hybrid DFT (HSE06) run on BiIrO₄ [P2₁/c], (001)-oriented surface, 11.0 Å film finished: calculated band gap = 0.00 eV
HSE06+D3(BJ) run on LaI3 [Cmcm], sheet, 1 layer finished: calculated band gap = 3.06 eV [experiment: bulk LaI3 (Cmcm): band gap = 3.3 eV]
DFT (r2SCAN) run on C₃Lu₂N₆ [R32] finished: calculated band gap = 4.04 eV
hybrid DFT (HSE06) run on Ca2Al3Ga5 [C222] finished: calculated band gap = 0.00 eV